At the PET-OMat-S (machine-learned potential) level, Ir5Pt3Ni2 [Cm] (Cm order with 55% unlike pairs) shows a volume of 14.2 Å³/atom.
According to vdW-DF-cx, antiperovskite Sc$_3$InN [#221] has a density of states within about 0.2 eV of the Fermi level of 0.469 states/eV per atom.
According to DFT-PBEsol, ordered Ir$_2$Si$_{0.5}$Ge$_{0.5}$ [#31] (lattice parameters set to Co$_4$SiGe values) has a bulk modulus of 876 GPa.
At the B1WC level, CaMgSn$_2$O$_6$ [#31] (lattice parameters set to CaMgTi$_2$O$_6$ values) shows a computed smallest direct gap of 4.721 eV.
According to SevenNet-0 (machine-learned potential), Ba$_4$Rh$_2$AuZn [#187] has a formation energy of -0.43 eV/atom.
At the PBEsol+D3(BJ) level, Ga$_3$Se$_2$S [#156] (+0.75% equibiaxial strain in (0001)) shows an electron effective mass of 0.13 m_e.
At the DFT-PBEsol level, IrCoAl2 [P4/mmm] (on the lattice of IrCoGa2) shows a density of states within about 0.2 eV of the Fermi level of 0.332 states/eV per atom, a mean Fermi velocity of 3.779 10⁵ m/s, a spin polarisation near the Fermi level of 14.46 % and a largest spin moment on one atom of 0.252 μB.
According to rev-vdW-DF2, PbS [#139] has a volume of 26.5 Å³/atom. As measured, PbS (Fm-3m) has a volume of 25.98 Å³/atom (200 K, diffraction).
At the AM05 level, hexagonal SrNiO$_3$ shows a volume of 11.8 Å³/atom.
At the GW (G₀W₀@HSE06) level, LiAs$_3$O$_8$ [#12] (-3% equibiaxial strain in (001)) shows a computed band gap of 5.09 eV.
According to r2SCAN+SOC, Hf$_2$Ti$_2$NbN$_5$ [#166] has a formation energy of -1.75 eV/atom.
At the r2SCAN+D4 level, C$_6$H$_4$N$_2$O [#14] (at 0.5 GPa) shows a computed smallest direct gap of 2.704 eV.
At the DFT (LDA) level, CuAu5 [C2/m] shows a density of states within about 0.2 eV of the Fermi level of 0.279 states/eV per atom.
At the MACE-MPA-0 (machine-learned potential) level, SrZnOTe [P63mc] shows a bulk modulus of 42 GPa.
At the DFT-r2SCAN level, Cd2SeTe [P4/nmm] (-1.5% uniaxial strain along [100]) shows a lattice constant c of 11.86 Å, a density of 6.992 g/cm³, a mean distance to the nearest neighbour of 2.831 Å, a shortest distance from Cd to its first shell of neighbours of 2.774 Å, a longest distance from Cd to its first shell of neighbours of 3.242 Å and a mean transverse strain of 0.495 %.
According to LC-ωPBE, CsTaAs2O8 [C2/m] has a computed smallest direct gap of 10.81 eV.
According to PBE0-1/3, Ne [#225] has a computed smallest direct gap of 16.69 eV. In the lab, Ne (Fm-3m) shows a band gap of 21.58 eV (at an unstated temperature, by optical transmission, on a film).
At the HSE12s level, Sr$_2$CaRuO$_6$ [#87] shows a magnetic moment of 0.20 μB/atom.
At the DFT (LDA) level, MnIrO$_4$ [#10] (-2% equibiaxial strain in (100)) shows a magnetic moment of 0.39 μB/atom.
According to SevenNet-0 (machine-learned potential), Al$_2$AgCu$_4$ [#160] (remark: without LO-TO splitting) has a highest zone-center phonon of 338 cm-1.
At the SevenNet-0 (machine-learned potential) level, Co3Ag2Cu [C2/m] (remark: doubtful: it relaxed to a cell whose proportions differ from the given one's by over 8%) shows a bulk modulus of 135 GPa.
At the DFT (LDA) level, a two-dimensional crystal of ScGeBiTe$_4$ (in-plane strain: +3%, biaxial) (remark: doubtful) shows an electron affinity of 5.24 eV.
At the GW (G₀W₀@PBEsol) level, Ge$_2$H$_{12}$B$_2$N$_2$ [#14] shows a computed band gap of 6.15 eV.
According to mTASK, CuPN$_2$ [#122] has an electron effective mass of 0.37 m_e.
At the rMS-RPBEl level, Ba$_2$BiAsO$_6$ [#225] shows a volume of 15.0 Å³/atom.
At the TM level, Nb$_{10}$Pb$_7$ [#162] shows a volume of 20.7 Å³/atom.
According to DFT-PBEsol, ordered InAs$_{0.5}$P$_{0.5}$ [#44] has a density of states within about 0.4 eV of the Fermi level of 0.450 states/eV per atom and an energy relative to the P4/nmm order of 1.784 meV/atom.
According to mBJ, CaSe$_2$ [#15] (remark: doubtful) has an electron effective mass of 0.20 m_e.
At the HSEsol level, Rh$_4$CuAl$_5$ [#123] (+1.2% equibiaxial strain in (001)) shows a computed band gap of 0.00 eV.
At the DFT-HSE06 level, Ir$_2$CoPtSi$_2$ [#156] shows a computed band gap of 0.00 eV.
At the PET-OMat-S (machine-learned potential) level, NiAuCu$_3$In [#156] (remark: without LO-TO splitting) shows a highest zone-center phonon of 209 cm-1.
At the PBEsol+DMFT level, La$_2$Ni$_2$Ag [#65] shows a largest lasting moment of a d shell in the paramagnet of 0.061 μB, a largest instantaneous moment of a d shell of 0.997 μB and a mass enhancement of the quasiparticles of 1.139.